Simulation summary

When KBiHf2O6 (I-42m, #121) is calculated with GGA-PBEsol, the mean atomic volume is 13.3 A^3/atom. We ran r²SCAN on CaGa2 (P63/mmc, #194) (-1% equibiaxial strain in (0001)) and found that its mean atomic volume is 20.8 A^3/atom. We ran PBE+D3(BJ) on CsCl-type CsBr (Pm-3m, #221) (at 3 GPa) and found that its mean atomic volume is 34.5 A^3/atom. When Y2InGaO6 (R3, #146) is calculated with GGA-PBEsol, the mean atomic volume is 12.7 A^3/atom. When ScTi3N4 (Pm-3m, #221) is calculated with PET-OMat-S (machine-learned potential), the mean atomic volume is 10.0 A^3/atom. When tetragonal BaTiO3 (P4mm) (+2% biaxial strain in the (001) plane) is calculated with GGA-PBEsol, the mean atomic volume is 13.0 A^3/atom. Experiment gives unstrained BaTiO3 (P4mm) a volume of 12.85 Å³/atom (diffraction). We ran r²SCAN on alpha-ThSi2-type SrSi2 (uniaxially strained by -2.4% along [001]) and found that its mean atomic volume is 22.5 A^3/atom. In experiments on unstrained SrSi2 (I41/amd), the volume is 22.63 Å³/atom (diffraction). We ran SevenNet-0 (machine-learned potential) on Pd3CuIn2 (P-6m2, #187) (at 12 GPa) and found that its mean atomic volume is 15.4 A^3/atom. When Na4MnN2S (P4/mmm, #123) is calculated with r²SCAN, the mean atomic volume is 15.1 A^3/atom. We ran MACE-MPA-0 (machine-learned potential) on TaW4GeSi9 (I4mm, #107) and found that its mean atomic volume is 13.8 A^3/atom. When Li4Rh2HgSi (R3m, #160) is calculated with optB88-vdW, the mean atomic volume is 14.1 A^3/atom. When K3TaNb2O9 (Cmmm, #65) is calculated with MACE-MPA-0 (machine-learned potential), the mean atomic volume is 13.3 A^3/atom. We ran GGA-PBE on V3GeTe5Se (Fmm2, #42) and found that its mean atomic volume is 20.9 A^3/atom. We ran GGA-PBEsol on marcasite-type RuSb2 and found that its mean atomic volume is 21.0 A^3/atom. Measurements on it find a volume of 21.05 Å³/atom (diffraction). We ran PET-MAD-S 1.6+D3(BJ) (machine-learned potential) on ZnN2O6 (Pa-3, #205) (uniaxially strained by +3% along [111]) and found that its mean atomic volume is 11.6 A^3/atom. When B27 TiSi (uniaxially strained by -1% along [100]) is calculated with GGA-PBE, the mean atomic volume is 14.9 A^3/atom.